With MACE-MPA-0 (machine-learned potential), we obtain for ZrTiMn₂Co₂Ga₂ in P4̄m2 (superlattice with a 2 + 2 repeat) a ΔH_f of -0.32 eV atom⁻¹.
Calculations on Ga2AlInO4 in R-3m (2 + 2 superlattice) with mBEEF yield an average DOS within approximately ±0.4 eV of the Fermi level of 0.073 states/eV per atom.
Calculations on HfNi₄Ag in F4̄3m with PET-OMat-S (machine-learned potential) yield a Hill shear modulus of 85.08 GPa, a Young's modulus (Voigt–Reuss–Hill average) of 219.8 GPa, a C11 of 270.1 GPa, a C12 of 128.9 GPa, a C44 of 96.38 GPa and a largest normal-mode wavenumber at the simulation cell's Brillouin-zone center of 362.4 cm-1.
Calculations on LaScPd₂Ga₂ in P3̄m1 with PET-OMAD-S (machine-learned potential) yield a bulk elastic modulus of 90 GPa.
With HSE12, we obtain for BaSrMgZnN in Pmmm (1 + 1 superlattice) an average DOS within approximately ±0.4 eV of the Fermi level of 0.531 states/eV per atom.
With DFT-r2SCAN, we obtain for Y₂SeSF₂ in P2/c (superlattice with a 2 + 2 repeat) a hole eff. mass (directional harmonic avg.) of 1.046 mₑ.
With DFT-PBEsol, we obtain for Hf₄Os₂Al₃In₃ in P6̄m2 (superlattice with a 1 + 1 repeat) a bulk elastic modulus of 151 GPa.
When Ni3Sn (P63/mmc) is measured, the band gap is 0 eV (metallic, no gap). Calculations on Ni₃Sn in Pmmn with TPSS yield a calculated band gap E_g of 0.00 eV.
Calculations on Sc₂Mn₂CoAl in C2/m with PET-OMat-S (machine-learned potential) yield an average volume per atom of 14.8 Å³ per atom.
Calculations on Pt₂Ag in P3̄m1 with DFT-PBEsol yield a C33 of 320.9 GPa, a C44 of 39.77 GPa, a Poisson's ratio (Voigt–Reuss–Hill average) of 0.365, an isotropic aggregate V_P of 4.191 km/s, a S-wave velocity of the polycrystalline material of 1.934 km/s and a Debye temperature from elastic constants of 260.7 K.
With DFT-PBEsol, we obtain for Ba₂ZnHgO₄ in P2₁/m (superlattice with a 2 + 2 repeat) a lowest photon energy hν with α ≥ 10 μm⁻¹ of 3.231 eV, a 589 nm reflectivity of 12.68 %, an index of refraction at 589 nm of 2.106, a k (589 nm) of 0.000, an index of refraction at 193 nm of 1.726 and a k (193 nm) of 1.226.
With DFT (LDA), we obtain for Hf₂CrZn in P4/mmm an average DOS within approximately ±0.4 eV of the Fermi level of 1.088 states/eV per atom.
Calculations on Zr2V3W in R-3m with DFT-r2SCAN yield a cell length a of 5.339 Å, a unit-cell parameter c of 12.38 Å, a density of 8.466 g/cm^3, a ⟨d_NN⟩ of 2.716 Å and an average distance between V and its 6 nearest neighbours of 2.638 Å.
With DFT-PBEsol, we obtain for FeCoC in P2₁2₁2 (superlattice with a 2 + 2 repeat) an average volume per atom of 8.9 Å³ per atom.
With DFT-r2SCAN, we obtain for PtAg₃ in Pm3̄m a cell length a of 4.055 Å, a density of 12.91 g/cm^3, a ⟨d_NN⟩ of 2.868 Å and an average distance between Ag and its 12 nearest neighbours of 2.868 Å.
Calculations on a nanosheet of Ga₂TeSe (bilayer, parallel stacking, Se above a hollow site) with HSEsol yield a calculated lowest direct band-gap energy E_dir of 1.682 eV.
Calculations on Rb₂MnBr₂Cl₂ in I4/mmm (superlattice with a 1 + 1 repeat) with DFT (LDA) (remark: not the ground state) yield a largest local spin magnetic moment μ_spin of 4.279 μ_B, an E_MAE (easy axis > 0) of -0.082 meV/atom, a volumetric magnetocrystalline anisotropy K_mc (positive for easy axis, negative for easy plane) of -0.434 MJ/m³, an element-resolved orbital moment for the most magnetic element of 0.002 μ_B, a Hill shear modulus of 8.56 GPa and a Young's modulus (Voigt–Reuss–Hill average) of 23.43 GPa.
In experiments on YN (Fm-3m), the formation enthalpy is -299.2 kJ/mol (cubic, 298 K). Calculations on rocksalt yttrium mononitride in Fm3̄m with vdW-DF-cx yield a ΔH_f of -2.18 eV atom⁻¹.
Experimentally, CoPd3 (alloy, Fm-3m) has a saturation moment per atom of 0.85 μB (magnetic induction). With DFT-r2SCAN, we obtain for CoPd₃ in P6₃/mmc a magnetic moment per atom of 0.79 μ_B/atom.
Calculations on LiIrNiGa in F4̄3m with vdW-DF2 yield an average DOS within approximately ±0.4 eV of the Fermi level of 0.366 states/eV per atom.
With DFT-r2SCAN, we obtain for ScGaGeTe in P2/m (1 + 1 superlattice) a ΔH_f of -0.51 eV atom⁻¹.
With LAK, we obtain for HfSn₂ in Cmcm (remark: doubtful: it includes the strain energy of another functional's geometry) a ΔH_f of 0.00 eV atom⁻¹.
Calculations on Mg₂Zn₂SSe₃ in Cm with DFT-HSE06 yield a ΔH_f of -1.16 eV atom⁻¹.
Calculations on a nanosheet of InSb₂Te₄ with r²SCAN+D3(BJ) yield a work function Φ of 4.62 eV.
Calculations on Zn₂STe in I4̄2d with DFT-HSE06 yield a density of 5.006 g/cm^3, a ⟨d_NN⟩ of 2.442 Å, a cell length a of 5.784 Å, a unit-cell parameter c of 11.52 Å and an average distance between Zn and its 4 nearest neighbours of 2.508 Å.
With DFT (LDA), we obtain for anti-CdI2-type Ti2O in P-3m1 a calculated band gap E_g of 0.00 eV.
Calculations on ZnHfO₃ in R3c with MS-B86bl yield a hole eff. mass (directional harmonic avg.) of 2.817 mₑ.
Calculations on hcp Nb in P63/mmc with DFT (LDA) yield an average DOS within approximately ±0.4 eV of the Fermi level of 1.292 states/eV per atom.
With DFT-PBEsol, we obtain for Zr₃Pt₂Ni in P2₁/m a calculated band gap E_g of 0.00 eV.
Calculations on MgCo2Zn3SnSi in P3m1 (1 + 1 superlattice) with TM yield an average DOS within approximately ±0.4 eV of the Fermi level of 0.416 states/eV per atom.
With DFT-PBEsol, we obtain for LaCuZn₂Ge in Imm2 an average volume per atom of 18.2 Å³ per atom.
Calculations on Rb₄CuAgP₂ in C2/m (superlattice with a 1 + 1 repeat) with PET-OMAD-S (machine-learned potential) yield a largest normal-mode wavenumber at the simulation cell's Brillouin-zone center of 327.1 cm-1.